First-principles data

ordered Sn0.5Ge0.5TiO4 (space group P3), at 6 gigapascals by r2SCAN => volume per atom 18.0 Å³ per atom
Ag1 Al3 (space group Cmmm), [010] axis strained uniaxially by -0.8% by PBEsol => volume per atom 16.2 Å³ per atom
Mn1 Zn3 (space group Pm-3m) by PET-OMat-S (machine-learned potential) (remark: not the ground state) => heat of formation -0.06 eV atom⁻¹
As5 Gd1 Ni9 (space group P63/mmc) by PBE+U => lattice parameter a 6.729 angstrom, unit-cell parameter c 11.04 angstrom
1T-hafnium disulphide, [1-100] axis strained uniaxially by -1% by PBE+D3(BJ) => lattice parameter a 3.581 angstrom, unit-cell parameter c 5.776 angstrom, density ρ 6.244 g/cc, ⟨dNN⟩ 2.532 angstrom, minimum distance from Hf to its nearest neighbors 2.532 angstrom, maximum first-shell bond length around hafnium 2.540 angstrom [expt.: unstrained HfS2 (1T, P-3m1): a = 3.63, c = 5.854 Å; unstrained HfS2 (P-3m1): density = 6.03 g/cm³]
Cl3 Cs1 Cu2 (space group Cmcm) by PET-MAD-S 1.6 (machine-learned potential) (remark: doubtful: it relaxed to a cell whose proportions differ from the given one's by over 8%) => heat of formation -1.18 eV atom⁻¹
ordered Hf0.5Zr0.5V2N3 (space group C2/m) by revPBE => density of electronic states g(E) within roughly 0.4 eV on either side of the Fermi level 0.569 states/eV per atom
KHgCl3 (space group Pm-3m), at 0.5 GPa by PBE => volume per atom 29.9 Å³ per atom
Co4 Cu1 Ni3 (space group Pmmm) by AM05 => net magnetization 1.04 μ_B/atom
Ba2 Si6 Sr1 (space group P-3m1) by PBE+D3 => density of electronic states g(E) within roughly 0.2 eV on either side of the Fermi level 0.303 states/eV per atom
Al3V3N8 (space group P-6) by SevenNet-l3i5 (machine-learned potential) => volume per atom 12.8 Å³ per atom
Mo2IrCo (space group P3m1) by LDA => density of electronic states g(E) within roughly 0.2 eV on either side of the Fermi level 0.978 states/eV per atom, Fermi velocity averaged over the Fermi surface 3.503 10⁵ m/s, spin polarisation of the electronic states near the Fermi level -19.09 %, max. atomic spin moment ms 0.684 μ_B
beta-trilithium arsenate by PBEsol => heat of formation -1.97 eV atom⁻¹ [expt.: formation enthalpy = -1623.4 kJ/mol, or -2.1032 eV/atom (orthorhombic, 298 K)]
Co4 Mn1 P4 W3 (space group Pm) by RPBE => net magnetization 0.30 μ_B/atom
Al2 In1 N3 (space group P3m1) by r²SCANh => calculated electronic band gap 2.27 eV
ordered Na0.5Li0.5AsF6 (space group R-3m), at 6 gigapascals by HSE06@PBE => calculated electronic band gap 7.62 eV
Ga3 N8 P1 Sc4 (space group Pm) by PET-OMAD-S (machine-learned potential) => G_Hill 49.67 GPa, E_Hill 134.0 GPa, isotropic Poisson ratio (VRH) 0.349, polycrystalline longitudinal elastic wave velocity vl 6.918 km s⁻¹, vt (polycrystal) 3.331 km s⁻¹, Debye temperature derived from elastic moduli 482.5 K
ZrO2 (space group P42/nmc) by PBEsol => effective mass of electrons 0.76 m0
Co2 Ga1 Li1 O4 (space group C2/m), at 8 gigapascals by r²SCAN+SOC (remark: doubtful) => density of electronic states g(E) within roughly 0.2 eV on either side of the Fermi level 0.103 states/eV per atom
Al2 Ni1 Rh1 (space group P4/mmm) by PBEsol => density of electronic states g(E) within roughly 0.2 eV on either side of the Fermi level 0.442 states/eV per atom, Fermi velocity averaged over the Fermi surface 4.482 10⁵ m/s
AuNiO2 (space group P63/mmc), -3% uniaxial strain along [1-100] by PBEsol => lattice parameter a 2.869 angstrom, unit-cell parameter c 12.12 angstrom, density ρ 10.82 g/cc, ⟨dNN⟩ 1.945 angstrom, minimum distance from Au to its nearest neighbors 2.054 angstrom, maximum first-shell bond length around gold 2.054 angstrom
trigonal tellurium by LDA => bulk modulus B 40 GPa [expt.: bulk modulus = 23 GPa (298 K)]
Ce1 La1 Ru4 (space group F-43m) by MS2 (remark: doubtful) => density of electronic states g(E) within roughly 0.2 eV on either side of the Fermi level 0.905 states/eV per atom
Hf1 O6 Sn1 Sr2 (space group P4/mmm) by PBE => calculated lowest direct band-gap energy E_dir 2.800 eV
ordered Cd0.5Zn0.5O (space group P3m1) by PBE => volume per atom 14.6 Å³ per atom
V3As2Se3 (space group P-62m), +1.5% shear strain between [0001] and [1-100] by PBEsol (remark: not the ground state) => ⟨dNN⟩ 2.477 angstrom, minimum distance from V to its nearest neighbors 2.415 angstrom, maximum first-shell bond length around vanadium 2.699 angstrom
CaNiGeH (space group P4/nmm), +1% biaxial strain in the (100) plane by AM05 => density of electronic states g(E) within roughly 0.2 eV on either side of the Fermi level 0.355 states/eV per atom
germanium carbide (space group P-6m2) by PBE => volume per atom 11.4 Å³ per atom
Cd1 Pb1 S2 (space group Cm) by rev-vdW-DF2 => heat of formation -0.50 eV atom⁻¹
ordered Hf0.25Zr0.5Ti0.25S2 (space group Pmm2) by PBE+U (remark: doubtful) => density of electronic states g(E) within roughly 0.4 eV on either side of the Fermi level 0.304 states/eV per atom, spin polarisation of the electronic states near the Fermi level 34.62 %
Ge1 Pb1 (space group F-43m), using the SnGe cell parameters by PBE => bulk modulus B 58 GPa
elemental silver by LDA => Fermi velocity averaged over the Fermi surface 14.35 10⁵ m/s